Simulation summary

Within r²SCAN+rVV10, BiSb2Te3 [P-3m1] is found to have a phonon MFP at 50% of cumulative κL at 300 K from the Boltzmann transport equation with r2SCAN of 11.6 nm and a four-phonon (4ph) share of scattering among the phonons responsible for heat transport at 300 K from the Peierls–Boltzmann equation in r2SCAN of 11.8 %.
scheelite-type MoBaO4 [I4_1/a] was studied in r²SCANh, where its static k value equals 9.2. Experiment gives it a static permittivity of 9.3 (ceramic, microwave frequency).
CoFe6Si [R-3m] was studied in r²SCAN, with independent particles, where its optical constant k of the film at 193 nm equals 1.57, its thin-film refractive index (n) at λ = 193 nm equals 1.58 and its thickness for OD 3 at 193 nm equals 69 nm.
Co3H [P6_3/mmc] was studied in r2SCAN, where its volume per atom equals 8.4 Å³ per atom.
C14 Laves phase CaLi2 (spin-orbit: if heavy) was studied in r2SCAN, where its 300 K resistivity of 8-nm-wide square nanowires from r2SCAN, corrected for spin-orbit interaction where applicable equals 20.9 uOhm cm.
Within PBEsol, TaRhGa [P-62m] is found to have an electrical resistivity due to phonon scattering at 300 K along the least resistive direction, with spin-orbit interaction of 46.16 uOhm cm, a ratio of the largest to the smallest principal resistivity with spin-orbit coupling (SOC) of 2.51, an electrical resistivity due to phonon scattering at 77 K in the Ziman approximation, with spin-orbit interaction of 12.22 uOhm cm, a phonon-limited TCR at 300 K with SOC of 0.359 % per K, a Drude scattering time τ at 300 K (with SOC) of 6.7 fs and a PBEsol plasma energy including spin-orbit coupling of 3.09 eV.
GaInSeS [P-3m1] was studied in AMSET (on r²SCAN's bands), where its electron drift mobility in the photodiode equals 510.9 cm²/Vs and its μh (photodiode) equals 81.8 cm²/Vs.
RbAg3In2 [Cmcm] was studied in phonons alone in r²SCAN, at 300 K, where its r2SCAN electron mean free path at 300 K, including any spin-orbit correction equals 6.6 nm and its resistivity due to phonon scattering at 300 K, calculated with the r2SCAN functional and any correction for spin-orbit interaction equals 48.78 uOhm cm.
Within r2SCAN, Zn8Ac3 [Immm] is found to have a shear modulus of 19 GPa and an elastic modulus (E) of 51 GPa.
cristobalite-like BPO4 was studied in HSE06, where its volume per atom equals 10.7 Å³ per atom. When BPO4 (I-4) is measured, the volume is 10.38 Å³/atom (diffraction).
enargite-type Cu3PS4 was studied in r2SCAN, where its electronic dielectric permittivity εel (r2SCAN meta-GGA) equals 8.63.
SiO2 [I-42d] was studied in HSE06, where its calculated minimum direct energy gap equals 7.71 eV. In the lab, SiO2 (P42/mnm) shows an optical gap of 8.75 eV (single crystal, 290 K, optical absorption threshold).